First-principles data

| compound | symmetry | case | method | remark | result | experimental value |
|---|---|---|---|---|---|---|
| ScAl3O6 | Cm | on the lattice of GaAl3O6 | PBE | - | hole effective mass (harmonic mean over directions) 0.806 mₑ | - |
| YScGa2N4 | Cm | at 6 GPa | PBE | doubtful | hole effective mass (harmonic mean over directions) 1.999 mₑ | - |
| Cd$_2$SeTe | Cm | - | r2SCAN | - | hole effective mass (harmonic mean over directions) 0.250 mₑ | - |
| W$_2$MoO$_9$ | P$\bar{3}$m1 | - | PBE | doubtful | hole effective mass (harmonic mean over directions) 1.733 mₑ | - |
| Al$_3$PAs$_2$ | P3m1 | - | PBEsol | - | hole effective mass (harmonic mean over directions) 0.269 mₑ; G$_H$ 41.55 GPa; isotropic Young's modulus in the Voigt–Reuss–Hill (VRH) scheme 105.6 GPa; elastic stiffness c11 140.4 GPa; elastic stiffness c12 49.44 GPa | - |
| SnZnO$_2$ | P4/nmm | - | rev-vdW-DF2 | - | hole effective mass (harmonic mean over directions) 0.679 mₑ | - |
| PtSSe | - | two-dimensional (2D) nanosheet | GLLB-SC | - | hole effective mass (harmonic mean over directions) 1.201 mₑ | - |
| Mg$_5$CdO$_6$ | C2/m | (001) biaxial strain, ε = +1.5% | MS2 | - | hole effective mass (harmonic mean over directions) 1.302 mₑ; strain-induced change in total energy 4.577 meV atom⁻¹; mean in-plane stress (negative in compression) 5.067 GPa | - |
| YInO3 | R32 | - | WC | doubtful | hole effective mass (harmonic mean over directions) 1.721 mₑ | - |
| Ga$_3$AlN$_4$ | Pm | (001) biaxial strain, ε = -1.5% | PBE | - | hole effective mass (harmonic mean over directions) 0.546 mₑ; strain-induced change in total energy 6.280 meV atom⁻¹; mean in-plane stress (negative in compression) -5.797 GPa | - |
| HfSi5N8 | R-3m | on the lattice of GeSi5N8 | GFN1-xTB (tight binding) | - | hole effective mass (harmonic mean over directions) 1.021 mₑ | - |
| Ba$_2$LaNbO$_6$ | C2/m | - | AM05 | doubtful | hole effective mass (harmonic mean over directions) 1.686 mₑ | - |
| Si$_2$GeO$_6$ | C2 | -3% biaxial strain parallel to (001), zero out-of-plane strain | PBEsol | doubtful | hole effective mass (harmonic mean over directions) 4.016 mₑ | - |
| MgZn$_2$S$_2$Se | P3m1 | - | revPBE | - | hole effective mass (harmonic mean over directions) 0.387 mₑ; G$_H$ 25.24 GPa; isotropic Young's modulus in the Voigt–Reuss–Hill (VRH) scheme 65.81 GPa; elastic stiffness c11 96.63 GPa; elastic stiffness c12 38.85 GPa | - |
| Sr$_2$AlNbO$_6$ | P4/mmm | constrained to the Sr$_2$ScNbO$_6$ lattice | TPSS | doubtful | hole effective mass (harmonic mean over directions) 1.285 mₑ | - |
| GeC$_3$O$_8$ | C2 | - | r2SCAN | - | hole effective mass (harmonic mean over directions) 2.090 mₑ | - |
| Al$_3$As$_2$Sb | Cm | - | r2SCAN | - | hole effective mass (harmonic mean over directions) 0.249 mₑ | - |
| ScCl$_3$ | - | two-dimensional (2D) nanosheet, constrained to the FeCl$_3$ lattice | LDA | - | hole effective mass (harmonic mean over directions) 0.594 mₑ | - |
| Pb2TiSnO6 | P4mm | - | PBEsol | - | hole effective mass (harmonic mean over directions) 0.658 mₑ | - |
| cubic K$_2$MnF$_6$ | - | - | r2SCAN | doubtful | hole effective mass (harmonic mean over directions) 6.875 mₑ | - |
| SnSi4C5 | I-4m2 | +1.8% shear strain between [100] and [001] | GFN1-xTB (tight binding) | - | hole effective mass (harmonic mean over directions) 0.800 mₑ; strain-induced change in total energy 1.673 meV atom⁻¹; tangential stress 2.556 GPa | - |
| Zn$_4$S$_3$O | Cm | - | PBEsol | - | hole effective mass (harmonic mean over directions) 0.365 mₑ | - |
| CaCr$_2$O$_4$ | Imma | - | PBEsol | - | hole effective mass (harmonic mean over directions) 2.454 mₑ; G$_H$ 44.41 GPa; isotropic Young's modulus in the Voigt–Reuss–Hill (VRH) scheme 118.8 GPa; highest spin magnetic moment among all atomic sites 2.256 Bohr magnetons; ν$_{VRH}$ 0.337 | CaCr2O4 (Pnma): ordered moment 2.88 μB (for Cr, 1.5 K, neutron powder diffraction) |
| YSc3In3N7 | R3m | - | SCAN | - | hole effective mass (harmonic mean over directions) 0.426 mₑ | - |